Computed values

Q: What does WC give for Ir$_{2}$NiCuAl$_{8}$ (space group #21)?
A: The electronic density of states near the Fermi level (within about 0.4 eV) is 0.425 states/eV per atom.

Task: estimate the GGA-PBE result for CoAg$_{2}$Cu (space group #160) (-2% uniaxial strain along [0001]).
Answer: magnetization M 0.42 Bohr magnetons per atom

Task: estimate the r²SCAN result for body-centered cubic Mo.
Answer: mean atomic volume 15.7 Å³/atom
In the lab, it shows a volume of 15.59 Å³/atom (diffraction).

Task: estimate the GGA-PBE result for Hf2Zr3Se10 (space group C2/m) (+0.75% uniaxial strain along [010]).
Answer: mean atomic volume 22.3 Å³/atom

Task: estimate the HSE result for Na$_{6}$SiWO$_{8}$ (space group #3).
Answer: theoretical lowest direct bandgap 4.546 eV

Q: What does MACE-MPA-0 (machine-learned potential) give for Fe$_{2}$CoPt (space group #99) (remark: without LO-TO splitting)?
A: The highest Γ-point phonon frequency is 253 cm-1.

Q: What does GGA-PBE give for Tl$_{3}$AsSe$_{3}$ (space group #160) (-2% biaxial strain in the (10-10) plane) (remark: doubtful)?
A: The average ε$_{∞}$ is 10.85 and the n$_{avg}$ (long-wavelength limit, mean over directions) is 3.293.
In the lab, unstrained Tl3AsSe3 (R3m) shows a refractive index of 3.15 (single crystal, at 3390 nm, light polarisation listed as perpendicular, [100] acoustic wave).

Task: estimate the PET-MAD-S 1.6 (machine-learned potential) result for SbGaPAs (space group #160).
Answer: ΔH$_{f}$ -0.06 eV/atom

Q: What does WC give for K$_{2}$WCl$_{6}$ (space group #225)?
A: The electronic density of states near the Fermi level (within about 0.2 eV) is 1.038 states/eV per atom.

Q: What does RPBE give for Mg$_{3}$ZnO$_{4}$ (space group #15)?
A: The ΔH$_{f}$ is -2.30 eV/atom.

Task: estimate the GW (G0W0@PBEsol) result for Li$_{2}$SnN$_{2}$ (space group #164).
Answer: theoretical lowest direct bandgap 3.219 eV

Task: estimate the GGA-PBEsol result for BiPS$_{4}$ (space group #82) (remark: doubtful).
Answer: harmonic average of the effective mass of holes over crystal directions 0.689 m₀

Task: estimate the GGA-PBE result for Ta$_{2}$AsP (space group #187) (+3% uniaxial strain along [11-20]).
Answer: lowest zone-center optical phonon frequency (negative if imaginary) 146.8 cm-1

Task: estimate the DFT-LDA result for Cs$_{3}$CoBr$_{5}$ (space group #140).
Answer: mean atomic volume 34.9 Å³/atom
Measurements on it find a volume of 37.39 Å³/atom (diffraction).

Q: What does DFT-LDA give for SnSiSe4 (space group P-3m1)?
A: The theoretical E$_{gap}$ is 0.00 eV.

Q: What does GGA-PBE give for SiGe (space group #1) (at 2.5 GPa) (remark: without LO-TO splitting)?
A: The highest Γ-point phonon frequency is 453 cm-1.
In experiments on Si0.5Ge0.5 (diamond-type random alloy, Fd-3m), the highest zone-centre phonon is 490 cm⁻¹ (film, 300 K, Raman scattering).

Q: What does r²SCAN give for LuNbO$_{4}$ (space group #115) (on the lattice of ScNbO4)?
A: The nearest-neighbor distance averaged over all atoms is 2.053 Å and the average of the 4 shortest interatomic distances from the Lu site is 2.113 Å.

Q: What does GGA-PBE give for Mg$_{2}$CdZnSe$_{4}$ (space group #123) (-2.25% biaxial strain in the (110) plane, other dimensions held) (remark: doubtful)?
A: The electronic density of states near the Fermi level (within about 0.2 eV) is 0.105 states/eV per atom.

Task: estimate the rev-vdW-DF2 result for FeSbSe$_{4}$ (space group #187).
Answer: ΔH$_{f}$ -0.04 eV/atom

Task: estimate the GGA-PBEsol result for Pd (space group Fm-3m).
Answer: mean atomic volume 14.6 Å³/atom
In the lab, it shows a volume of 14.71 Å³/atom (diffraction).

Q: What does GGA-PBE give for SnSi$_{5}$C$_{6}$ (space group #156) (-1.2% biaxial strain in the (0001) plane)?
A: The mean atomic volume is 11.2 Å³/atom.

Q: What does r²SCAN give for Na$_{2}$Li$_{3}$F$_{5}$ (space group #139) (remark: doubtful: it includes the strain energy of another functional's geometry)?
A: The ΔH$_{f}$ is -3.06 eV/atom.

Q: What does GGA-PBEsol give for TiCd (space group #221)?
A: The total energy with respect to the P4/nmm structure is 133.3 meV/atom.

Task: estimate the HSE06@PBE result for Cs2Ge2Br3I3 (space group Pmmm) (at 1 GPa).
Answer: theoretical E$_{gap}$ 0.92 eV